{"formula": "AlN", "sg": "F-43m", "lab value": "AlN (F-43m): smallest direct gap = 5.93 eV (film, spectroscopic ellipsometry)", "xc": "PBEsol", "calculated lowest direct bandgap [eV]": 4.069}
{"formula": "β-W-type Nb3In", "lab value": "a = 5.3 Å (A15)", "xc": "r2SCAN", "lattice parameter along the a axis [angstrom]": 5.309, "density [g/cc]": 8.733, "avg. NN distance r_NN [angstrom]": 2.733, "minimum first-shell coordination distance d_min of In [angstrom]": 2.968, "distance from indium to the furthest atom in its first coordination sphere [angstrom]": 2.968}
{"formula": "Cd3Zn2Se4Te", "sg": "Cm", "xc": "HSE06", "wavenumber of the lowest-lying optical phonon at the Brillouin zone centre (negative if imaginary) [cm^-1]": 39.35}
{"formula": "InTa3B8", "sg": "P6/mmm, hexagonal", "xc": "HSE06", "calculated electronic band gap [eV]": 0.00}
{"formula": "SnGeO4", "sg": "Cmmm", "case": "+3% biaxial strain in the (001) plane, other dimensions held", "xc": "HSE06", "calculated lowest direct bandgap [eV]": 2.317}
{"formula": "paramontroseite vanadium dioxide", "case": "-1% biaxial strain in the (001) plane", "xc": "HISS", "total magnetic moment per atom [Bohr magnetons per atom]": 0.33}
{"formula": "Au2InGaTe4", "sg": "I-4", "case": "at 8 GPa", "xc": "r2SCAN", "remark": "without LO-TO splitting", "ω_max(Γ) [cm^-1]": 234}
{"formula": "BaLaI5", "sg": "C2/c, monoclinic", "xc": "HSE06", "wavenumber of the lowest-lying optical phonon at the Brillouin zone centre (negative if imaginary) [cm^-1]": -25.37}
{"formula": "CuIr3", "sg": "Cmmm, orthorhombic", "xc": "r2SCAN", "density [g/cc]": 19.34, "avg. NN distance r_NN [angstrom]": 2.668, "lattice parameter along the a axis [angstrom]": 5.337, "length of lattice vector b [angstrom]": 7.685, "c [angstrom]": 2.680, "mean Cu-site bond distance (CN = 12) [angstrom]": 2.689}
{"formula": "MgPt4AgSb", "sg": "P4/mmm, tetragonal", "xc": "HSE06", "formation energy from the elements [eV atom⁻¹]": -0.55}
{"formula": "NaGaSiO4", "sg": "I-4, tetragonal", "xc": "MS1", "CBM effective mass [m₀]": 0.46}
{"formula": "ordered Sc0.5Al0.5N", "sg": "R3m, rhombohedral", "case": "at 6 GPa", "xc": "r2SCAN", "atomic volume [Å³/atom]": 12.0}
{"formula": "In4PAsSb2", "sg": "Pmm2", "case": "-0.5% biaxial strain in the (001) plane", "xc": "r2SCAN", "remark": "without LO-TO splitting", "ω_max(Γ) [cm^-1]": 286}
{"formula": "ordered Sc0.75In0.25N", "sg": "P-43m, cubic", "xc": "SevenNet-0 (machine-learned potential)", "atomic volume [Å³/atom]": 14.9}
{"formula": "Rb2LiAlF6", "sg": "Fm-3m", "xc": "GW (G0W0@HSE06)", "calculated lowest direct bandgap [eV]": 12.26}
{"formula": "In3BP4", "sg": "Pmm2, orthorhombic", "xc": "PET-MAD-S 1.6 (machine-learned potential)", "remark": "without LO-TO splitting", "ω_max(Γ) [cm^-1]": 642}
{"formula": "Sc3HfAl8", "sg": "P3m1, trigonal", "xc": "r2SCAN+SOC", "formation energy from the elements [eV atom⁻¹]": -0.53}
{"formula": "Ca2In2S5", "sg": "P-3m1, trigonal", "case": "+1.6% biaxial strain in the (0001) plane", "xc": "r2SCAN+D3(BJ)-ATM", "calculated electronic band gap [eV]": 1.01}
{"formula": "NaAg3TiS4", "sg": "P-43m", "xc": "r2SCAN", "low-frequency dielectric constant": 7.5}
{"formula": "ordered W0.25Mo0.75", "sg": "C2/m, monoclinic", "xc": "rev-vdW-DF2", "electronic density of states near the Fermi level (within about 0.4 eV) [states/eV per atom]": 0.635}
{"formula": "BaCoNiP2", "sg": "I-4m2", "xc": "SevenNet-0 (machine-learned potential)", "remark": "without LO-TO splitting", "ω_max(Γ) [cm^-1]": 341}
{"formula": "Tl4H2SeSBr2", "sg": "Pm, monoclinic", "xc": "HSE06", "calculated electronic band gap [eV]": 2.34}
{"formula": "ZnAgCu", "sg": "I4mm", "xc": "HSE06", "atomic volume [Å³/atom]": 14.6}
{"formula": "SrMgS2O8", "sg": "P-3m1, trigonal", "case": "on the lattice of CaMgS2O8", "xc": "WC", "calculated lowest direct bandgap [eV]": 6.262}